Calculations on 1T-platinum(IV) sulfide [#164] (in the PtSe2 lattice) with PBE+D3(BJ) yield a calculated lowest direct band-gap energy E_dir of 0.550 eV.

Calculations on trigonal Hf2Ti2AlN3 [#164] (+1.5% equibiaxial strain in (0001)) with PBEsol yield a cell parameter a of 3.119 Å, a cell length c of 23.75 Å, a density of 8.658 g/cm³, an average distance from each atom to its closest neighbor of 2.251 Å, a shortest center-to-vertex distance in the N coordination polyhedron of 2.095 Å and a longest N–X distance (X = first-shell neighbor) of 2.257 Å.

With PET-MAD-S 1.6 (machine-learned potential), we obtain for orthorhombic ordered Sc0.4In0.2Al0.4N [#71] (6 GPa) an average volume per atom of 10.2 A^3/atom.

Calculations on cubic NiCu2 [#225] with PBEsol yield a modulus of rigidity (Hill average) of 7.74 GPa, an E_VRH of 22.79 GPa, an elastic stiffness coefficient c11 of 141.1 GPa, an elastic stiffness coefficient c12 of 133.9 GPa, an elastic stiffness coefficient c44 of 12.87 GPa and a VRH Poisson's ratio of 0.472.

Calculations on In4NAs3 [R3m] (+2.4% biaxial strain in the (10-10) plane) with LDA yield an average volume per atom of 24.6 A^3/atom.

Calculations on hexagonal Fe2Mo [#194] (+3% equibiaxial strain in (10-10)) with PBEsol (remark: doubtful) yield a cell length c of 7.863 Å, a density of 9.431 g/cm³, an average distance from each atom to its closest neighbor of 2.406 Å, a shortest center-to-vertex distance in the Fe coordination polyhedron of 2.238 Å, a longest Fe–X distance (X = first-shell neighbor) of 2.417 Å and a strain component in the direction normal to (10-10) of -1.981 %. Experimentally, unstrained Fe2Mo (P63/mmc) has a = 4.73, c = 7.76 Å (powder).

With PBE+D3(BJ), we obtain for WZrS3Se [P3m1] an E_form of -1.07 eV atom⁻¹.

With HSE06@PBE, we obtain for cubic BZO [#221] (+0.8% equibiaxial strain in (110)) a calculated band gap Eg of 4.87 eV. When unstrained BaZrO3 (cubic perovskite, Pm-3m) is measured, the band gap is 5.3 eV.